## SrTiO$_{3}$ (R3m, rhombohedral), bismuth atom occupying a titanium lattice site ($\mathrm{Bi_{Ti}}$), 1 out of 7
revPBE results
remark: doubtful: it includes the strain energy of another functional's geometry
substitutional energy: 8.94 eV

## YScAs$_{2}$(110) slab (P4/mmm, tetragonal), film 5.6 angstroms in thickness
PBEsol results
E$_{surf}$: 0.75 J m-2

## FeB-type HfSi(100) slab (Pnma, orthorhombic), film 6.9 angstroms in thickness
RPBE results
density of states within about 0.2 eV of the Fermi energy: 0.443 states/eV per atom

## Ge$_{3}$C (P$\bar{4}$m2, tetragonal), neutral germanium vacancy ($\mathrm{V_{Ge}}$) (next to 2 C and 2 Ge), simulation box of 32 atoms
RPBE results
density of states within about 0.4 eV of the Fermi energy: 0.243 states/eV per atom

## K$_{2}$PdO$_{2}$(010) slab (Immm, orthorhombic), film 10.5 angstroms in thickness
r2SCAN results
ionization potential: 1.99 eV

## Ta$_{3}$VO$_{10}$ (P$\bar{4}$, tetragonal), neutral tantalum vacancy ($\mathrm{Vac_{Ta}}$) (4-fold site), simulation box of 28 atoms
PBEsol results
cell spin magnetic moment: 5 μB
maximum local spin moment: 1.000 μB

## polydymite (Ni$_{3}$S$_{4}$)
PW91 results
density of states within about 0.4 eV of the Fermi energy: 0.615 states/eV per atom

## SbAsO4, Cl substituting for O (site 3 of 3) in a sheet, 1 in 16
HSE06@PBE results
theoretical largest spacing between adjacent energy levels near the Fermi level: 1.717 eV
theoretical energy gap between occupied and unoccupied states: 1.610 eV
cell spin magnetic moment: 1 μB
maximum local spin moment: 0.213 μB

## Nb$_{2}$Se$_{3}$ (P$\bar{1}$, triclinic), neutral selenium interstitial ($\mathrm{Se_{i}}$), simulation box of 30 atoms
GFN1-xTB (tight binding) results
density of states within about 0.4 eV of the Fermi energy: 1.104 states/eV per atom

## Sb$_{4}$S$_{3}$Te$_{3}$ (C2/m, monoclinic)
PBE results
heat of formation: -0.15 eV atom⁻¹

## ScS (R-3m), Cl substituting for S, under +3% of biaxial strain in the (111) plane, 1 in 16
PBE results
lattice parameter a: 3.803 angstrom
c: 8.813 angstrom
mean dopant–neighbour distance over the 6 closest atoms: 2.845 angstrom
relative change in volume per atom: 0.487 %

## HfNbCN(11$\bar{2}$0) slab (P3m1, trigonal), film 7.7 angstroms in thickness
PBE results
remark: doubtful: it includes the strain energy of another functional's geometry
E$_{surf}$: 3.15 J m-2

## HfO2 (P42/nmc)
PBE results
cell volume per atom: 11.3 Å^3/atom
measured: HfO2 (P21/c): volume = 11.53 Å³/atom (diffraction)

## γ-MoC(11$\bar{2}$0) slab, film 5.8 angstroms in thickness
PET-OMat-S (machine-learned potential) results
E$_{surf}$: 3.40 J m-2

## rock-salt EuO(001) slab, film 9.9 angstroms in thickness
PBEsol results
E$_{surf}$: 0.72 J m-2

## WCrSi4 (C2/m), (100) surface, 11.5 Å film
PBE results
remark: doubtful
work function: 4.44 eV